Calculated properties

HSE gives Au4HfScSi2 (space group Amm2, orthorhombic) (-1.6% biaxial strain in the (001) plane) a volume of 17 Å³ per atom.
rev-vdW-DF2 gives TiSn2S5Se (space group Cm) a volume of 22 Å³ per atom.
GGA-PBEsol predicts that InS (space group Pnnm) (+0.5% uniaxial strain along [001]) (remark: doubtful: it relaxed to a cell whose proportions differ from the given one's by over 8%) has a volume of 23 Å³ per atom. Experimentally, unstrained InS (Pnnm) has a volume of 23.29 Å³/atom (diffraction).
GGA-PBEsol gives CuIrMgZn (space group Pmmm, orthorhombic) a volume of 14 Å³ per atom.